Computed values

zinc-blende AlAs (F4̄3m), -3% isotropic strain within the (001) plane; PBE; V/N 22.8 Å^3/atom [observed: unstrained AlAs (F-43m): volume 22.67 Å³/atom (diffraction)]
InNaO₂ (R3̄m), +2.4% isotropic strain within the (0001) plane; SevenNet-0 (machine-learned potential); V/N 13.3 Å^3/atom